8H-zinc(II) sulfide, -1.6% equibiaxial strain in (0001); r²SCAN; a 3.748 Å; length of lattice vector c 25.14 Å; crystallographic density D_x 4.232 g/cm3; average distance from each atom to its closest neighbor 2.313 Å; shortest Zn nearest-neighbour distance 2.313 Å; longest Zn–neighbour distance in the first coordination sphere 2.327 Å; vs measured: unstrained ZnS (8H, P63mc): a = 3.82, c = 24.96 Å; unstrained ZnS (phase not stated): density = 4.09 g/cm³ (298 K, CVD)
Fe2PBr in P4mm, non-spin-polarized; PBE+D3(BJ); a 3.662 Å; length of lattice vector c 5.043 Å; crystallographic density D_x 5.465 g/cm3; average distance from each atom to its closest neighbor 2.208 Å
Gd4S3Br6 in C2/c; PBE+U; a 29.81 Å; b-axis length 6.754 Å; length of lattice vector c 7.073 Å; cell angle beta (conventional cell) 94.60 °
K2CoNiF6 in P4/mmm, +1% biaxial strain in the (001) plane; PBEsol (remark: doubtful: the cell may not be fully relaxed); a 4.033 Å
Ce3HfO8 in C2/m; PBEsol; a 12.41 Å; b-axis length 3.769 Å; length of lattice vector c 6.507 Å; crystallographic density D_x 8.053 g/cm3; average distance from each atom to its closest neighbor 2.246 Å; cell angle beta (conventional cell) 99.90 °
Al6PAs5 in P3m1; LDA; a 3.968 Å; length of lattice vector c 19.43 Å; crystallographic density D_x 3.556 g/cm3; average distance from each atom to its closest neighbor 2.420 Å
Li4SiCO6 in C2; PBE; a 5.564 Å; b-axis length 9.392 Å; length of lattice vector c 5.344 Å; crystallographic density D_x 2.132 g/cm3; average distance from each atom to its closest neighbor 1.622 Å; cell angle beta (conventional cell) 113.9 °
TiNiGeSi in Pm, uniaxial strain ∥ [100]: +2%; PBEsol; a 6.063 Å; b-axis length 2.872 Å; length of lattice vector c 6.446 Å; crystallographic density D_x 6.136 g/cm3; average distance from each atom to its closest neighbor 2.427 Å; shortest Si nearest-neighbour distance 2.347 Å
RuCoNi2Si8 in P4mm; PBEsol; a 3.799 Å; length of lattice vector c 11.03 Å; crystallographic density D_x 5.240 g/cm3; average distance from each atom to its closest neighbor 2.318 Å; shortest Co nearest-neighbour distance 2.278 Å; longest Co–neighbour distance in the first coordination sphere 2.332 Å
TiGeO4 in P21/c, -1.5% uniaxial strain along [100]; PBEsol; a 5.304 Å; b-axis length 4.536 Å; length of lattice vector c 5.332 Å; crystallographic density D_x 5.179 g/cm3; average distance from each atom to its closest neighbor 1.896 Å; shortest O nearest-neighbour distance 1.875 Å
GeSi3O8 in Cmmm, +3% biaxial strain in the (001) plane; PBEsol; a 6.163 Å; b-axis length 6.215 Å; length of lattice vector c 5.395 Å; crystallographic density D_x 4.579 g/cm3; average distance from each atom to its closest neighbor 1.777 Å; shortest Si nearest-neighbour distance 1.761 Å
Cs2AgInCl6 double perovskite in Fm-3m; PBE; a 10.65 Å; crystallographic density D_x 3.852 g/cm3; average distance from each atom to its closest neighbor 2.828 Å; shortest Cl nearest-neighbour distance 2.569 Å; longest Cl–neighbour distance in the first coordination sphere 2.758 Å; vs measured: a = 10.47 Å (cubic double perovskite (elpasolite), 300 K, powder XRD)